AgCuCdSnSeS$_{3}$ (space group P1), (010) biaxial strain, ε = +1.5% | r2SCAN+D3(BJ)-ATM | computed band gap: 0.27 eV
NbTiAl (space group Imma) | DFT (LDA) (remark: doubtful: it includes the strain energy of another functional's geometry) | formation energy per atom: -0.14 eV/atom
Ba2SbAsO6 (space group Fm-3m) | DFT (LDA) | formation energy per atom: -2.37 eV/atom
NaLaYAg (space group P4mm) | DFT (LDA) | average DOS within approximately ±0.2 eV of the Fermi level: 0.967 states/eV per atom
TiNiSi$_{2}$ (space group P4/nmm) | hybrid DFT (HSE06) (remark: doubtful: it includes the strain energy of another functional's geometry) | formation energy per atom: -0.60 eV/atom
Pb4SnSTe4 (space group R3m) | DFT (LDA) | atomic volume: 30.1 Å3/atom
ZrGa$_{2}$ (space group Cmcm) | PET-OMAD-S (machine-learned potential) (remark: without LO-TO splitting) | top zone-centre optical mode: 247 cm-1
ordered V$_{2}$Ge$_{0.5}$Si$_{0.5}$N (space group P$\bar{6}$m2) | DFT (r2SCAN) | phonon-limited basal-plane resistivity at 300 K: 48.74 uOhm cm | phonon-induced electrical resistivity in the c direction at 300 K: 75.54 uOhm cm | λ$_{ep}$: 1.129 | electron MFP at 300 K: 1.773 nm
ordered In$_{0.6}$Al$_{0.4}$P$_{0.2}$As$_{0.8}$ (space group R3m) | DFT-PBEsol | atomic volume: 25.4 Å3/atom
Hf2Ge (space group I4/mcm), -1% uniaxial strain along [110] | DFT-PBEsol | average DOS within approximately ±0.2 eV of the Fermi level: 0.399 states/eV per atom | elastic strain energy: 1.306 meV per atom | uniaxial stress (tension positive): -2.237 GPa
MgPtCuIn (space group F$\bar{4}$3m) | DFT-PBEsol | formation energy per atom: -0.40 eV/atom
BaLaCd2Sn2 (space group P-3m1), on the lattice of BaLaAu2Sn2 | DFT-PBEsol | out-of-plane (c-axis) ρλ product: 99.65 10⁻¹⁶ Ω m²
GaAlSb2 (space group Pmm2) | DFT-PBEsol (remark: without LO-TO splitting) | top zone-centre optical mode: 324 cm-1
Mg$_{4}$RhNi (space group P4/mmm) | r2SCAN-L (remark: doubtful) | average DOS within approximately ±0.2 eV of the Fermi level: 0.397 states/eV per atom
Ag$_{2}$HgSiS$_{2}$Se$_{2}$ (space group Fmm2) | HSE12s | computed band gap: 1.17 eV
D019 Fe$_{3}$Ga, (10$\bar{1}$0) biaxial strain, ε = +0.8% | hybrid DFT (HSE06) | net spin moment: 2.18 μ_B/atom
MoSiC$_{2}$ (space group P6$_{3}$mc) | DFT-PBEsol | atomic volume: 11.5 Å3/atom
ordered Sc$_{0.5}$In$_{0.5}$N (space group I4$_{1}$/amd) | DFT (r2SCAN) | c$_{13}$: 140.4 GPa | c$_{33}$: 327.4 GPa | c$_{44}$: 147.8 GPa | VRH Poisson's ratio: 0.246 | longitudinal acoustic velocity (polycrystalline average): 7.458 km/s | isotropic aggregate V$_{S}$: 4.327 km/s
PNO (space group P3$_{2}$) | r2SCAN+D3(BJ) (remark: doubtful: it includes the strain energy of another functional's geometry) | formation energy per atom: -1.30 eV/atom [experimental value: PNO (alloy, I-42d): formation enthalpy = -371.7 kJ/mol (298 K, high-temperature solution calorimetry in sodium molybdate melt)]
Cd$_{2}$MnICl$_{5}$ (space group Cm) | r2SCAN+rVV10 | average electron effective mass: 0.48 m_0
ordered Cd$_{0.5}$Zn$_{0.5}$S$_{0.75}$Te$_{0.25}$ (space group P3m1) | MACE-MPA-0 (machine-learned potential) | c$_{44}$: 10.78 GPa | VRH Poisson's ratio: 0.364 | longitudinal acoustic velocity (polycrystalline average): 3.656 km/s | isotropic aggregate V$_{S}$: 1.691 km/s | Debye temperature (elastic): 193.1 K
zincblende aluminum nitride, biaxially strained by +3% in the (001) plane, cell otherwise fixed | DSH | computed E$_{g}$ (direct): 5.525 eV [experimental value: AlN (F-43m): smallest direct gap = 5.93 eV (film, spectroscopic ellipsometry)]
Cs$_{2}$YLuS$_{4}$ (space group P$\bar{3}$m1) | DFT (r2SCAN) | static dielectric constant κ: 11.4
zinc-blende BP (space group F-43m), -3.6% biaxial strain in the (111) plane | PBEsol on HSE06 bands+SOC | spherically averaged electron mobility μ$_{n}$ (300 K): 590.0 cm²/(V s) | directionally averaged electron mobility in the plane of the applied strain at T = 300 K: 429.9 cm²/(V s) | μ$_{e}$,⊥(300 K) along the strain-plane normal: 910.1 cm²/(V s) | directionally averaged hole mobility at 300 K: 1780 cm²/(V s) | average μ$_{h}$ in the strain plane at 300 K: 2268 cm²/(V s) | μ$_{h}$,⊥ (⊥ to strained plane, T = 300 K): 804.0 cm²/(V s) [experimental value: unstrained BP (sphalerite, low-temperature, F-43m): hole mobility = 70 cm²/(V s) (298 K); unstrained BP (zincblende, F-43m): electron mobility = 40 cm²/(V s) (300 K, approximate)]